First-principles data

At the hybrid DFT (HSE06) level, Ta3NbP4 in Imm2 shows a density of states within about 0.4 eV of the Fermi level of 0.131 states/eV per atom.
At the v2-sregTM level, monoclinic Bi₃In₃SeS₇ in Cm shows a density of states within about 0.4 eV of the Fermi level of 0.240 states/eV per atom.
According to MS0, antimony replacing titanium in orthorhombic Ti₂ZrN₄ in Cmcm (25% Sb) has a density of states within about 0.4 eV of the Fermi level of 0.120 states/eV per atom.
At the vdW-DF level, monoclinic Rh₂AuIr₁₃ in C2 (far pair) shows a density of states within about 0.4 eV of the Fermi level of 1.014 states/eV per atom.
At the hybrid DFT (HSE06) level, Sc substituting for La in La2RhPt3Si4 in C222 (1 in 6) shows a density of states within about 0.4 eV of the Fermi level of 0.374 states/eV per atom.
At the optB88-vdW level, AuIn in P63/mmc shows a density of states within about 0.4 eV of the Fermi level of 0.401 states/eV per atom.
At the TM level, orthorhombic Ti₅Si₂Bi in Fmmm shows a density of states within about 0.4 eV of the Fermi level of 1.010 states/eV per atom.
At the DFT-PBEsol level, a neutral silicon vacancy (site 3 of 4) in orthorhombic Ti₅W₃Si₈ in Pmm2 (32-atom cell) shows a density of states within about 0.4 eV of the Fermi level of 0.622 states/eV per atom.
According to OFR2, tin replacing gallium in trigonal GaTi₃CN in P3̄m1 (1 in 8) has a density of states within about 0.4 eV of the Fermi level of 0.408 states/eV per atom.
According to DFT-PBEsol, Sc6Te5BrS6 in C2/m (close pair) has a density of states within about 0.4 eV of the Fermi level of 0.291 states/eV per atom and an interaction energy of the pair (negative for attraction) of -0.941 eV.
At the DFT-PBEsol level, strontium replacing tungsten in orthorhombic WP₂ (1 in 12) shows a density of states within about 0.4 eV of the Fermi level of 0.259 states/eV per atom.
According to r2SCAN+D3(BJ), neutral nitrogen at an interstitial site in tetragonal Ti₂LaBaO₆ in P4/mmm (30-atom cell) has a density of states within about 0.4 eV of the Fermi level of 0.237 states/eV per atom.
At the hybrid DFT (HSE06) level, a neutral Al vacancy (next to 5 Ag, 3 Al and 4 Cu) in Ag2CuAl4 in Imm2 (35-atom cell) shows a density of states within about 0.4 eV of the Fermi level of 0.287 states/eV per atom.
According to DFT (r2SCAN), Pt substituting for Pd in Sc4Ru3Pd in P4/mmm (1 in 4) has a density of states within about 0.4 eV of the Fermi level of 0.526 states/eV per atom.
According to hybrid DFT (HSE06), ErMn2Si2 in I4/mmm (remark: doubtful: the cells may be in different spin or electronic states, so their differences needn't come from the stated change) has a density of states within about 0.4 eV of the Fermi level of 0.776 states/eV per atom, a spin polarisation near the Fermi level of -44.65 % and a largest spin moment on one atom of 3.326 μB. As measured, it has an ordered moment of 8.9 μB (for Er, 1.8 K, neutron powder diffraction).
According to DFT (r2SCAN), iron replacing palladium in tetragonal Pd₂CoRhAs₂ in P4̄m2 (1 in 8) (remark: doubtful: the run may have ended in a false, metastable or unconverged electronic or spin state) has a density of states within about 0.4 eV of the Fermi level of 0.357 states/eV per atom, a spin polarisation near the Fermi level of -26.17 %, a net spin moment of the cell of 2.685 μB and a largest spin moment on one atom of 3.012 μB.
At the HSEsol level, arsenic replacing germanium (site 2 of 2) in monoclinic Pd₃IrGe₂Si₂ in Pm (12.5% As) shows a density of states within about 0.4 eV of the Fermi level of 0.193 states/eV per atom.
At the MGGAC level, a neutral Y vacancy (site 2 of 3) in Y5TeSe5 in P-1 (33-atom cell) shows a density of states within about 0.4 eV of the Fermi level of 0.294 states/eV per atom.
At the DFT (r2SCAN) level, orthorhombic TaTiZrGe₂ in Cmmm shows a density of states within about 0.4 eV of the Fermi level of 0.468 states/eV per atom, a shear modulus (Hill average) of 96.99 GPa, a Young's modulus (Hill average) of 241.6 GPa, an energy of mixing from Ti2TaGe2 and Zr2TaGe2 in the P4/mbm structure of 22.30 meV/atom, a Poisson's ratio (Hill average) of 0.245 and a longitudinal speed of sound in a polycrystal of 5.665 km/s.
At the HISS level, a neutral titanium antisite on the tantalum site (8-fold site) in tetragonal TaTi in P4/mmm (32-atom cell) shows a density of states within about 0.4 eV of the Fermi level of 1.206 states/eV per atom.
According to AM05, trigonal RuMo₂NbN₄ in P3m1 has a density of states within about 0.4 eV of the Fermi level of 0.500 states/eV per atom.
At the optB88-vdW level, rhombohedral InRuZr₆ in R3̄ shows a density of states within about 0.4 eV of the Fermi level of 1.006 states/eV per atom.
At the hybrid DFT (HSE06) level, monoclinic In₆AgAuNi₄ in P2/m shows a density of states within about 0.4 eV of the Fermi level of 0.348 states/eV per atom.
At the DFT (r2SCAN) level, CoPtNi2 in I-4m2 (remark: doubtful) shows a density of states within about 0.4 eV of the Fermi level of 0.957 states/eV per atom.